Simulation summary

| crystal | symmetry | case | theory | remark | result | measured |
|---|---|---|---|---|---|---|
| Mo4S4Se3Te | P3m1 | under biaxial strain of +1.5% in the (0001) plane | PBE+D3(BJ) | - | ε⊥ (normal to the (0001) plane) -0.542 % | - |
| Ru2Co2NiSi10 | R3m | - | r2SCAN | - | ΔEf -0.4 eV atom⁻¹ | - |
| Sr2FeOsO6 | I4/mmm | - | PBE+U | - | total magnetic moment per atom 0.0 Bohr magnetons per atom | - |
| AlBN2 | Cmm2 | - | LDA | doubtful: it includes the strain energy of another functional's geometry | ΔEf -1.0 eV atom⁻¹ | - |
| TiTaSiGe | Pmmm | under biaxial strain of -2% in the (001) plane | PBE | - | lattice parameter along the a axis 3.539 angstrom; lattice constant b 4.571 angstrom; c 7.730 angstrom; ρ 8.751 g/cm³; average nearest-neighbor distance ⟨dNN⟩ 2.606 angstrom; minimum first-shell distance around Ti 2.589 angstrom | - |
| Th2N2BrCl | P2_1/m | under biaxial strain of +3% in the (001) plane | r²SCAN+rVV10 | - | energy relative to the unstrained structure 15.17 meV atom⁻¹; average in-plane normal stress (+ tensile, − compressive) 3.809 GPa | - |
| NiPt | P4/mmm | on the lattice of NiFe | RPBE | - | average DOS within approximately ±0.2 eV of the Fermi level 1.470 states/eV per atom; Fermi-surface average of vF 3.364 10⁵ m/s; spin polarization near EF -35.80 %; highest spin magnetic moment among all atomic sites 0.570 μ_B | unstrained Ni0.5Pt0.5 (alloy, Fm-3m): ordered moment 0.28 μB (for Ni, magnetic diffuse neutron scattering) |
| lanthanum pyrosilicate (La2Si2O7) | P2_1/m | - | r²SCAN+D3(BJ) | - | ΔEf -3.5 eV atom⁻¹ | - |